Simulation summary

At the r²SCAN level, the (11-20) surface plane of LuKO2 in R-3m (10.1-Å-thick slab) shows a conduction band minimum below the vacuum level of 1.1 eV.
According to r²SCAN+D3(BJ)-ATM+SOC, a neutral Ti vacancy defect in TiSrBaSe4 in P2_1/m (relative to the pure elements, supercell of 28 atoms) (remark: doubtful: it includes the strain energy of another functional's geometry) has an E_f of 6.0 eV.
According to HSE, a neutral Ti-on-Ta antisite in Ti2TaAg3Al6 in I4mm (48-atom cell) has an electronic density of states near the Fermi level (within about 0.4 eV) of 0.449 states/eV per atom.
According to TM, a La dopant on an Y site in Pd5YCaSi2 in P4/mmm (1 out of 4) has an electronic density of states near the Fermi level (within about 0.4 eV) of 0.480 states/eV per atom.
According to PET-MAD-S 1.6 (machine-learned potential), the (010) surface plane of Zn5Rh2La in Immm (7.5-Å-thick slab) has an E_surf of 1.1 J/m².
At the HSE level, a P dopant on an O site (2-fold site) in rubidium iodate in Pmn2_1 (1 out of 24) shows a theoretical widest DOS gap near the Fermi level E_F of 1.646 eV, a theoretical gap between the highest occupied and lowest unoccupied levels of 1.579 eV, a total spin moment m_s of the cell of 1 μB and a maximum site-projected spin moment of 0.495 μB. Experiment gives undoped RbIO3 (R3m) an optical gap of 4.0 eV (at an unstated temperature).
At the HSE level, a C dopant on a N site (site 1 of 8) in Mo3TiN4 in P3m1 (with 12.5% carbon) shows an electronic density of states near the Fermi level (within about 0.4 eV) of 0.307 states/eV per atom.
At the r²SCAN level, a neutral Pd vacancy (next to 2 Mg, 8 Pd and 2 W) in MgWPd6 in P4/mmm (32-atom cell, from the pure elements) shows an E_f of 2.0 eV.